Re4Ta7B4 (Immm) | r2SCAN, harmonic | lowest zone-center optical phonon frequency from r2SCAN (imaginary modes shown as negative): 53 1/cm | highest Γ-point phonon frequency without LO-TO splitting (r2SCAN): 638 1/cm | r2SCAN frequency of the softest cell-doubling mode (imaginary shown as negative): 26 1/cm | wavenumber of the largest imaginary mode at the r²SCAN level (written as negative, 0 if absent): 0 1/cm | max. phonon freq. (r2SCAN): 686 1/cm | phonon DOS centroid (r2SCAN): 280 1/cm
(010) CdBa2Te4 surface (Pc) | r2SCAN+rVV10 | surface energy γ: 0.5 J/m²
(0001) Bi2SnSb2 surface (R-3m) | r2SCAN+rVV10 | WF: 4.2 eV
GaTeI (P3m1) | HSE06+D3 | enthalpy of formation: -0.5 eV/atom
ZrMoGe4 (P4/mmm) | linear response in r2SCAN | electron-phonon coupling constant λ (r2SCAN): 0.55
Be12SiB6 (Cm), wavelength: 633, thickness: 10 | PBEsol | a* (CIE 1976 L*a*b*): 35 | CIE 1976 colour parameter b*: -14 | CIELAB chroma: 38 | solar absorption efficiency of a flat surface: 47 % | luminous transmittance in daylight (10 nm film): 83 % | spectral width of the hyperbolic region: 0.00 eV
La2CaBaO2F6 (R3m) | r2SCAN | volume: 16 Å³ per atom
hexagonal Bi2Ge2Te5 (P-3m1) | r2SCAN+rVV10 | enthalpy of formation: -0.2 eV/atom; vs measured: formation enthalpy -210 kJ/mol (powder, 298 K, EMF of concentration cells)
Li2Ca4SbAsO2 (P4/mmm) | r2SCAN+rVV10 | magnetic moment: 0.0 μB per atom
(0001) Nb2CSe2 surface (P-3m1) | r2SCAN+D4 | WF: 5.2 eV
GaIrSe3 (P-3m1) | r2SCAN+rVV10 | magnetic moment: 0.0 μB per atom
zinc-blende BeSe (F-43m) | r2SCAN | B_0: 80 GPa; vs measured: bulk modulus 92.2 GPa (zinc blende (B3), powder, 300 K)
Sc3Ge2Se3 (I4/mmm) | r2SCAN | calculated E_g: 0.0 eV
GaRbSb4 (Pnma), temperature: 300 | r2SCAN+rVV10 | maximum directional lattice thermal conductivity at 300 K from the Boltzmann transport equation with r2SCAN: 3.48 W/(m·K) | κ_L (avg., isotopically pure, 300 K, r2SCAN-BTE): 1.72 W/(m·K) | four-phonon scattering fraction for heat-carrying modes at 300 K from the Boltzmann transport equation with r2SCAN: 14.1 % | phonon mean free path at 50% cumulative lattice thermal conductivity at 300 K (BTE, r2SCAN): 19.6 nm | r2SCAN-BTE κ_l ∥ a at 300 K: 0.85 W/(m·K) | lattice thermal conductivity along the b axis at 300 K (BTE, r2SCAN): 3.48 W/(m·K)
Sn3Li8Na4Sb (P6_3mc) | r2SCAN | ratio of the second-largest to the largest principal plasma energy: 1 | solar absorption efficiency of a flat surface: 60 % | luminous transmittance in daylight (10 nm film): 44 % | −ε_1/ε_2 at 633 nm: 0.00 | reflectivity at 633 nm: 39 % | reflectance contrast between polarisations at 633 nm: 34 points
Pd5As2Se8 (C2/c) | r2SCAN+rVV10 | volume: 22 Å³ per atom
SiC3 (C2/m) | r2SCAN | volume: 17 Å³ per atom
2H-SiC, bands: hse06, direction: fastest, kelvin: 300, field: 100, length: 50 | ensemble Monte Carlo (on r2SCAN's valleys corrected by HSE06) (remark: with couplings borrowed from higher states) | maximum electron drift velocity: 2.67 10⁷ cm/s | E-field to attain 90% of max. electron velocity: 100 kV/cm | electron peak-velocity field: 180 kV/cm | percentage fall in electron velocity from its maximum on doubling the field: 23 % | electron drift velocity v_d at E = 100 kV/cm: 2.40 10⁷ cm/s | ensemble-averaged electron energy at a field strength of 100 kV/cm: 0.108 eV
SnNH3ICl (P-1) | the Bethe-Salpeter equation (on r2SCAN's bands) | E_b^BSE (lowest singlet exciton): 0.433 eV | ΔE_ST: 242.9 meV | lowest bright exciton oscillator strength for optimally polarised light: 25.8 per nm³ | total oscillator strength per unit volume of the lowest-energy bright exciton: 8.60 per nm³ | energy difference ΔE between the first non-dark singlet state and the lowest singlet state: 61 meV | energy of the first bright exciton relative to the lowest singlet exciton: 61 meV
orthorhombic HgO | r2SCAN | magnetic moment: 0.0 μB per atom
Si2O3Br2 (I2_13) | r2SCAN | magnetic moment: 0.0 μB per atom
TiGe2O6 (P4_2/mnm) | r2SCAN | enthalpy of formation: -2.3 eV/atom
(100) AlInCu2Se3S surface (P1) | r2SCAN | surface energy γ: 0.4 J/m²
Nb5MoGa2 (P-4m2) | r2SCAN | enthalpy of formation: -0.2 eV/atom
3C-GeC, temperature: 300, grain: 20 | Boltzmann equation in r2SCAN | average κ_L at 300 K (BTE, r2SCAN): 286.72 W/(m·K) | lowest directional κ_L at 300 K (r2SCAN, phonon BTE): 286.72 W/(m·K) | ratio of largest to smallest principal lattice thermal conductivity at 300 K from the phonon Boltzmann equation at the r²SCAN level: 1.00 | mean fractional phonon linewidth at T = 300 K from r²SCAN Boltzmann transport calculations: 0.10 % | wave-like tunneling fraction of the lattice thermal conductivity at 300 K from the Boltzmann transport equation with r2SCAN: 1.00 % | isotropically averaged lattice contribution to the thermal conductivity for a crystallite size of 20 nm at 300 K (DFT, r2SCAN): 23.7 W/(m·K)
IrRhV2 (Amm2) | r2SCAN (remark: the magnetic order is undecided) | magnetic moment: 0.0 μB per atom
Sb4As3Se (Pm), (10-2) surface | r2SCAN+rVV10 | surface energy γ: 0.4 J/m²
Co8As (I4/mmm), double counting: fixed, bands: r2scan, kelvin: 600 | r2SCAN+DMFT at 600 K with a fixed double counting, paramagnetic, with an assumed rate for phonons | DMFT-calculated specific electrical resistance at 600 K: 48 micro-ohm cm
Na12Sr2CaC9N18 (P-3m1) | r2SCAN | volume: 14 Å³ per atom
CuSiTe2 (C2/m) | r2SCAN+rVV10 | elastic shear modulus: 21 GPa | elastic modulus (E): 54 GPa
Y2ScGa3O9 (P63cm), temperature: 300 | Boltzmann equation in PET-MAD, on a structure that the potential relaxed and DFT didn't | off-diagonal share of the lattice thermal conductivity at 300 K in an MLIP-based BTE calculation: 5.28 % | four-phonon scattering rate normalized to the total rate for heat-carrying phonons at 300 K (BTE with MLP force constants): 5.5 % | Λ_50 at 300 K (phonon BTE, MLIP): 75.6 nm | MLIP lattice thermal conductivity in the a direction at 300 K from the phonon BTE: 8.91 W/(m·K) | κ_L along b at 300 K (BTE, MLIP): 8.91 W/(m·K) | κ_L,c(300 K) from MLIP + phonon BTE: 13.85 W/(m·K)
Sc7As5Te2 (R-3m), (01-15) surface | PBEsol | surface energy γ: 1.0 J/m²